DFT results

formula; space group; theory; Debye temperature derived from elastic moduli [K]; measured
Mg-Lu-In compound Mg2Lu3In; P-3m1; PBEsol; 223.6; -
Nb8AsP7; Cmm2; PBEsol; 539.8; -
AgCu2Sn; P4mm; HSE06; 213.7; -
Hf2ZrAlC4; Pmmm; PBEsol; 550.5; -
zinc nickel oxide (Zn5NiO6); C2/m; PBEsol; 497.3; -
TiTaNb; P3m1; PBEsol; 283.8; TiTaNb (alloy, Im-3m): Debye temperature 222 K (calorimetric, T³ term of normal-state heat capacity)
CrGeF6; R-3; r2SCAN; 340.8; -
CsIrS2; R-3m; SOGGA; 295.7; -
CoNi2RhAl4; Pmmm; PBEsol; 513.7; -
Ag2HgSiS2Se2; C2; PBEsol; 189.4; -
chromium tungsten silicide (Cr3WSi8); C222; HSE06; 695.4; -
Sr2ZnAl6; C2/m; PBEsol; 376.4; -
cesium rubidium indium fluoride (Cs2RbInF4); P2/m; vdW-DF2; 178.7; -
iridium tin telluride (IrSnTe); P21/c; PBEsol; 298.7; -
Pd2CuIn; P4/mmm; r2SCAN; 316.9; -
Sc-Pt-Cu compound ScPt2Cu; I4/mmm; PBEsol; 317.9; -
MoPdZn2; P4/mmm; HSE06; 343.4; -
BaSrAg2Te2F2; P4mm; PBEsol; 206.7; -
Na2AgTiF7; Cm; PBEsol; 246.0; -
lanthanum thallium selenide (LaTlSe2); R-3m; PBEsol; 186.1; -
SrOF; C2/m; PBEsol; 374.2; -
Ta3Ge2Si4; C222; PBEsol; 501.6; -
magnesium mercury sulfide (MgHgS2); R3m; PBEsol; 211.4; -
calcium zinc oxide (CaZnO2); P3121; BEEF-vdW; 336.6; -